DFT results

When Hf2TaWS4Se4 (C2/m) is calculated with r²SCAN+rVV10, the mean atomic volume is 21.7 Å³ per atom.
We ran r2SCAN on trigonal Ni2Ga2Al intermetallic (P-3m1) (-1% biaxial strain in the (0001) plane) and found that its minimum optical phonon frequency ω_min at the Γ point (imaginary modes negative) is 155.8 cm⁻¹.
We ran PBEsol on cubic AgNa3Br3I (Pm-3m) and found that its G_VRH is 11.63 GPa, its Young's modulus E in the Hill approximation is 30.39 GPa, its elastic constant C11 is 50.69 GPa, its elastic constant C12 is 14.02 GPa, its elastic constant C44 is 8.50 GPa and its highest Gamma-point phonon wavenumber of the calculated cell is 208.4 cm⁻¹.
When hexagonal cesium scandium sulfide (CsScS2) (P6_3/mmc) (-4.5% uniaxial strain along [1-100]) is calculated with HSE06, the theoretical min. direct gap is 3.302 eV, the E(ε) − E(0) is 13.13 meV/atom and the applied uniaxial stress (σ > 0 for tension) is -3.606 GPa.
We ran PBEsol on monoclinic copper indium iron sulfide (Cu3In2FeS6) (C2) (remark: not the ground state) and found that its heat of formation is -0.44 eV atom⁻¹.
When WC-type hafnium monosulfide (+1.2% biaxial strain in the (11-20) plane) is calculated with mBEEF, the density of states within about 0.2 eV of the Fermi energy is 0.061 states/eV per atom, the E(ε) − E(0) is 4.189 meV/atom and the average in-plane normal stress (+ tensile, − compressive) is 3.530 GPa.
When ceria (CeO2) (Fm-3m) (+1.5% biaxial strain in the (111) plane, other dimensions held) is calculated with HSE06, the theoretical min. direct gap is 3.630 eV, the E(ε) − E(0) is 7.358 meV/atom and the average in-plane normal stress (+ tensile, − compressive) is 6.249 GPa. Measurements on unstrained CeO2 (cubic fluorite, Fm-3m) find a smallest direct gap of 3.27 eV (powder, UV-vis absorption).
We ran EAM (force field) on tetragonal CoNiCu intermetallic (I4mm) and found that its B_0 is 157 GPa.
We ran SevenNet-0 (machine-learned potential) on trigonal Hf2SiN4 (P-3m1) and found that its minimum optical phonon frequency ω_min at the Γ point (imaginary modes negative) is -26.49 cm⁻¹.
When monoclinic cesium rubidium lithium iodide (CsRbLi3I5) (Cm) is calculated with PBEsol, the longitudinal wave speed c_L in a polycrystal is 2.260 km s⁻¹, the shear sound speed (polycrystalline) is 1.238 km s⁻¹ and the θ_D from the mean sound velocity is 124.2 K.
We ran PBEsol on monoclinic potassium tin bromide (K2SnBr4) (C2/m) and found that its theoretical bandgap is 2.24 eV.
When cubic HfRhBi intermetallic (F-43m) is calculated with rSCAN, the heat of formation is -0.74 eV atom⁻¹.